Computed values

Compound & Space group & Case & lab value & Method & Remark & Volume [Å³ per atom] \\
\hline
FeNiTi2O6 & R3 & +2% biaxial strain in the (0001) plane & - & SevenNet-0 (machine-learned potential) & - & 11 \\
AgI & Cmcm & - & AgI (P6mm): volume 34.45 Å³/atom (diffraction) & DFT-r2SCAN & - & 29 \\
SnNiMn$_{5}$Ge & Amm2, no. 38 & -1% uniaxial strain parallel to [001] & - & DFT-PBE & - & 13 \\
Cs2InAlH6 & Fm-3m & - & - & DFT-PBEsol & - & 16 \\
ordered Sn$_{1.5}$Ge$_{1.5}$N$_{4}$ & P$\bar{6}$, no. 174 & - & - & DFT-r2SCAN & - & 14 \\
B1 scandium(III) nitride & - & - & volume 11.39 Å³/atom (diffraction) & DFT-PBE & - & 12 \\
Ge5C7 & Cm & at 4 GPa & - & DFT-r2SCAN & - & 12 \\
VZrHfN$_{3}$ & Imm2, no. 44 & - & - & MACE-MPA-0 (machine-learned potential) & - & 11 \\
W$_{5}$Nb$_{2}$ & C2/m, no. 12 & (010) in-plane biaxial strain of -0.5% & - & MACE-MPA-0 (machine-learned potential) & - & 17 \\
ordered Pt$_{2}$Ge$_{0.5}$Si$_{0.5}$ & C2/m, no. 12 & external pressure of 1.5 GPa & - & DFT-PBEsol & - & 16 \\
4H-Ge & P63/mmc & - & Ge (Fd-3m): volume 22.63 Å³/atom (diffraction) & GFN1-xTB (tight binding) & - & 24 \\
Ba$_{4}$As$_{3}$ & I$\bar{4}$3d, no. 220 & -3% uniaxial strain parallel to [001] & - & PET-OMat-S (machine-learned potential) & - & 36 \\
SnSi$_{5}$Ge$_{6}$ & Pm, no. 6 & -0.8% uniaxial strain parallel to [100] & - & DFT-PBE & - & 23 \\
VMnBa$_{2}$Sb$_{4}$ & I$\bar{4}$m2, no. 119 & (001) in-plane biaxial strain of +3% & - & DFT-PBEsol & not the ground state & 29 \\
AsSbSeTe$_{2}$ & R3m, no. 160 & - & - & vdW-DF-C09 & - & 28 \\
ordered W$_{0.5}$Mo$_{0.5}$S$_{2}$ & P$\bar{6}$m2, no. 187 & (0001) in-plane biaxial strain of +1% & - & PBE+D3(BJ) & - & 18 \\
willemite-II Si3N4 & I-43d & -1.5% uniaxial strain along [001] & unstrained Si3N4 (P63/m): volume 10.40 Å³/atom (295 K, diffraction) & PET-OMAD-S (machine-learned potential) & - & 10 \\
Al$_{5}$Ta$_{3}$ & Pmmm, no. 47 & - & - & DFT-PBEsol & - & 16 \\
BaSrFeBiO6 & F-43m & +0.5% uniaxial strain along [110] & - & PET-OMat-S (machine-learned potential) & not the ground state; doubtful & 14 \\
CuNi2O3 & C2/m & - & - & DFT-PBEsol & - & 9 \\
ordered Ga$_{0.5}$Al$_{0.5}$P & P3m1, no. 156 & external pressure of 0.5 GPa & - & DFT-PBEsol & - & 20 \\
ordered MoS$_{0.25}$Se$_{1.75}$ & P3m1, no. 156 & (0001) in-plane biaxial strain of -0.8% & - & PBE+D3(BJ) & - & 19 \\
In3GaSbBi3 & Pmm2 & -0.5% uniaxial strain along [100] & - & PET-OMat-S (machine-learned potential) & - & 30 \\
Ga$_{2}$InBP$_{4}$ & P3m1, no. 156 & - & - & GFN1-xTB (tight binding) & - & 21 \\